Simulation summary

| crystal | space group | system | method | remark | net spin moment [μB per atom] | expt. |
|---|---|---|---|---|---|---|
| intermetallic Pd4Ni | Fmmm | - | AM05 | - | 0.4 | - |
| intermetallic MnPt8 | I4/mmm | - | PBEsol+SOC | - | 0.5 | - |
| intermetallic MnRh | Pm-3m | biaxial ε∥ = +2.4%, (110) plane | PBEsol+SOC | - | 2.0 | - |
| intermetallic PtCo4Pd | P2/m | - | PBEsol+SOC | - | 1.2 | - |
| Ba3RhO6 | C2/m | - | optPBE-vdW | not the ground state | 0.3 | - |
| titanium bismuth sulfide TiBiS2 | P-6m2 | sheared by +1.8% between the [11-20] and [0001] axes | WC | - | 0.0 | - |
| intermetallic MnNi3Ga2 | P-3m1 | biaxial ε∥ = -1.5%, (0001) plane | AM05 | - | 0.6 | - |
| intermetallic Mn2Co3Al | Cmmm | - | HSEsol | - | 1.9 | - |
| intermetallic SrMgMnPt2 | I-4m2 | - | DFT-LDA | not the ground state | 0.8 | - |
| Co2FeZn | P4/mmm | - | HSE06 hybrid DFT | doubtful: it relaxed to a cell whose proportions differ from the given one's by over 8% | 1.8 | - |
| intermetallic SrLaFe | Cmcm | - | DFT (PBEsol) | - | 0.3 | - |
| intermetallic IrCo7 | Fm-3m | in the IrRh7 lattice | rMS-RPBEl | - | 1.8 | - |
| lanthanum gallium iron oxide La2GaFeO6 | R-3 | - | optB88-vdW+SOC | not the ground state | 0.5 | - |
| tetranickel nitride | Pm-3m | biaxial ε∥ = -0.8%, (001) plane | DFT-LDA | - | 0.2 | - |
| CuSiSO2 | Pmc21 | - | HISS | - | 0.2 | - |
| titanium | Pm-3n | - | PBEsol+SOC | - | 0.6 | - |
| rubidium cerium sulfide RbCeS2 | R-3m | ε_[1-100] = +2.4%, uniaxial | DFT (PBEsol) | - | 0.2 | - |
| intermetallic YbNi4Zn | F-43m | in the YbNi4Au lattice | DFT (PBEsol) | doubtful | 0.1 | - |
| SrCo3O4 | P4/mmm | - | DFT (PBEsol) | - | 0.6 | - |
| Mn3PdPt2Ni6 | C2/m | - | HSE03 | - | 1.6 | - |
| Ba3Mn2O8 | R-3m | - | LDA+U | - | 0.3 | - |
| Hf2CrRh | P4/mmm | - | r2SCAN meta-GGA | - | 0.3 | - |
| Cu2Sb-type manganese aluminum germanide | - | biaxial ε∥ = -1%, (110) plane | DFT (PBEsol) | - | 0.6 | unstrained MnAlGe (Cu2Sb type, P4/nmm): saturation moment per atom 0.567 μB |
| intermetallic Hf3Cu2Zn | P4/mmm | - | LAK | - | 0.3 | - |
| intermetallic CuRh2Zn | I-4m2 | - | DFT-LDA | - | 0.0 | - |
| full-Heusler Co2FeAl | - | ε_[111] = -0.75%, uniaxial | HSE06 hybrid DFT | - | 1.3 | unstrained Co2FeAl (L2_1 Heusler, partly disordered, Fm-3m): saturation moment per atom 1.323 μB (SQUID magnetometry) |
| intermetallic W3Fe5 | P4/mmm | under 3 GPa pressure | LDA (VWN) | - | 1.1 | - |
| K2MnCl4Br2 | I4/mmm | biaxial ε∥ = +2.4%, (001) plane | r2SCAN meta-GGA | - | 0.3 | - |
| intermetallic CoCuPd8 | Cmmm | - | DFT-LDA | - | 0.4 | - |
| intermetallic Mn2FeIn | P4/mmm | - | PBEsol+SOC | - | 1.8 | - |
| titanium vanadium tantalum sulfide TiVTaS6 | P3m1 | in the TiSnTaS6 lattice | r²SCAN+D3(BJ) | - | 0.1 | - |
| iron bismuth oxide Fe2Bi2O7 | C2/m | - | rMS-RPBEl | - | 0.5 | - |